{"formula": "ordered Mg0.4Cd0.6Te", "sg": "I-4m2, no. 119", "case": "uniaxially strained by +2.4% along [100]", "xc": "TASK", "computed smallest direct gap [eV]": 2.582, "measured": "Mg0.4Cd0.6Te (alloy, F-43m): band gap 2.35 eV (film, 5 K)"}
{"formula": "BiCuOS", "sg": "P4/nmm", "xc": "evGW@r²SCAN", "computed smallest direct gap [eV]": 1.127, "measured": "band gap 1.1 eV (tetragonal ZrCuSiAs type, powder, 300 K, UV-Vis diffuse reflectance)"}
{"formula": "Br1 Cl5 Cs2 Sn2", "sg": "Cm, no. 8", "xc": "TASK", "computed smallest direct gap [eV]": 3.970}
{"formula": "Ag2 Cd1 Se4 Si1", "sg": "I-42m, no. 121", "case": "uniaxially strained by -1% along [001]", "xc": "HSE", "computed smallest direct gap [eV]": 1.425, "energy relative to the unstrained cell [meV/atom]": 0.262, "uniaxial stress, positive in tension [GPa]": -0.321}
{"formula": "Ge1 S1 Sc4 Te6", "sg": "P-3m1, no. 164", "xc": "r²SCAN+rVV10", "computed smallest direct gap [eV]": 0.857}
{"formula": "Al1 As2 In3 Sb2", "sg": "Pmm2, no. 25", "case": "under uniaxial strain of +3% in the [010] direction, other dimensions fixed", "xc": "r²SCAN0", "computed smallest direct gap [eV]": 1.151}
{"formula": "ordered Sc0.5Al0.5N", "sg": "P3m1, no. 156", "case": "uniaxially strained by -1.5% along [11-20]", "xc": "rev-vdW-DF2", "computed smallest direct gap [eV]": 3.059}
{"formula": "Al1 Ga1 S2 Se1", "sg": "Cm, no. 8", "case": "uniaxially strained by -2.4% along [010]", "xc": "evGW@r²SCAN", "computed smallest direct gap [eV]": 3.701}
{"formula": "BaTiN2 (barium titanium nitride)", "sg": "P4/nmm, no. 129", "case": "using the BaHfN2 cell parameters", "xc": "optPBE-vdW", "computed smallest direct gap [eV]": 0.996}
{"formula": "chalcopyrite AgGaS2", "sg": "I-42d, no. 122", "case": "uniaxially strained by +1.5% along [001]", "xc": "HSE", "computed smallest direct gap [eV]": 2.209, "energy relative to the unstrained cell [meV/atom]": 0.557, "uniaxial stress, positive in tension [GPa]": 0.553, "measured": "unstrained AgGaS2 (chalcopyrite, I-42d): band gap 2.64 eV (298 K, direct)"}
{"formula": "NaBiTi2O6", "sg": "C2/m", "xc": "PBEsol+U", "computed smallest direct gap [eV]": 3.147, "measured": "Bi0.5Na0.5TiO3 (rhombohedral perovskite, R3c): band gap 3.07 eV (powder, UV-vis absorption)"}
{"formula": "LiIrSe2 (lithium iridium selenide)", "sg": "P-3m1, no. 164", "case": "using the LiIrS2 cell parameters", "xc": "TPSSh", "computed smallest direct gap [eV]": 1.599}
{"formula": "CaBeF4 (calcium beryllium fluoride)", "sg": "I4_1/a, no. 88", "case": "strained +1.8% in shear between [110] and [001]", "xc": "HSE", "computed smallest direct gap [eV]": 10.36, "energy relative to the unstrained cell [meV/atom]": 0.465, "shear stress [GPa]": 0.753}
{"formula": "Ga2Al2TeS3Se2", "sg": "P1", "xc": "GW (G₀W₀@r²SCAN)", "computed smallest direct gap [eV]": 3.327}
{"formula": "Ge1 In1 O3", "sg": "P-31m, no. 162", "xc": "DD-r²SCANH", "computed smallest direct gap [eV]": 4.308}
{"formula": "Hg1 Sc2 Se2 Te2", "sg": "C2, no. 5", "case": "-1.5% (001) biaxial strain", "xc": "LDA", "computed smallest direct gap [eV]": 1.145}
{"formula": "epsilon-InSe", "sg": "P-6m2, no. 187", "case": "P = 4 GPa", "xc": "HSE06+D3(BJ)", "computed smallest direct gap [eV]": 1.313, "measured": "InSe (P-6m2) at ambient pressure: band gap 1.31 eV (4 K, near-band-edge photoluminescence peak)"}
{"formula": "Cd1 S1 Se1 Zn1", "sg": "R3m, no. 160", "case": "uniaxially strained by -1.5% along [0001]", "xc": "r²SCAN", "computed smallest direct gap [eV]": 1.166, "measured": "Cd0.5Zn0.5S0.5Se0.5 (wurtzite, P63mc): band gap 2.45 eV (film, 300 K, optical transmission)"}
{"formula": "In2 Li2 Se3 Te1", "sg": "C2, no. 5", "case": "using the Li2Ga2Se3Te cell parameters", "xc": "DD-PBE0", "computed smallest direct gap [eV]": 2.702}
{"formula": "SrAuF5", "sg": "P-1", "case": "on the lattice of CaAuF5", "xc": "B3LYP", "remark": "doubtful: it relaxed to a cell whose proportions differ from the given one's by over 8%", "computed smallest direct gap [eV]": 4.430}
{"formula": "PbHgS2", "sg": "P3m1", "case": "on the lattice of CdHgS2", "xc": "HSE", "computed smallest direct gap [eV]": 1.409}
{"formula": "Ge2 Hf1 O8 Si1", "sg": "Pmmm, no. 47", "xc": "GW (G₀W₀@PBEsol)", "computed smallest direct gap [eV]": 3.535}
{"formula": "Cd4 Mg1 S2 Se3", "sg": "R3m, no. 160", "xc": "TM", "computed smallest direct gap [eV]": 1.045}
{"formula": "O8 Se1 Te3", "sg": "C2, no. 5", "case": "P = 8 GPa", "xc": "HSE", "computed smallest direct gap [eV]": 4.427}
{"formula": "ordered Mg0.5Cd0.5Se", "sg": "P-4m2, no. 115", "case": "-1.5% (100) biaxial strain", "xc": "GGA-PBEsol", "computed smallest direct gap [eV]": 1.291}
{"formula": "Ge1 Mg2 O4", "sg": "Imma, no. 74", "case": "P = 12 GPa", "xc": "HSE", "computed smallest direct gap [eV]": 5.249, "measured": "Ge1 Mg2 O4 (spinel, Fd-3m): optical gap 5.1 eV (film, spectroscopic ellipsometry)"}
{"formula": "HfSSe", "sg": "P3m1", "case": "at 0.5 GPa", "xc": "GLLB-SC", "computed smallest direct gap [eV]": 1.798}
{"formula": "MgCdHg4Te6", "sg": "P3m1", "case": "+1.5% biaxial strain in the (0001) plane", "xc": "MN15", "computed smallest direct gap [eV]": 1.048}
{"formula": "Br1 C1 I1 N2 Sr2", "sg": "Cm, no. 8", "xc": "GW (G₀W₀@r²SCAN)", "computed smallest direct gap [eV]": 6.385}
{"formula": "CsNa2Bi", "sg": "Pmmn", "case": "-0.5% uniaxial strain along [010]", "xc": "HSE", "computed smallest direct gap [eV]": 0.427}
{"formula": "LiTaN2", "sg": "I-42d", "xc": "evGW0@r²SCAN", "computed smallest direct gap [eV]": 3.567}
{"formula": "In7P5As2", "sg": "R3m", "xc": "HSE", "computed smallest direct gap [eV]": 0.884}